Task: estimate the PBEsol+U result for LaOCl [P4/nmm].
Answer: average volume per atom 18.9 A^3/atom
Experimentally, LaOCl (P4/nmm) has a volume of 19.46 Å³/atom (diffraction).

Q: What does r2SCAN meta-GGA give for hexagonal LaPtBi [P6₃mc, No. 186]?
A: The average volume per atom is 26.6 A^3/atom.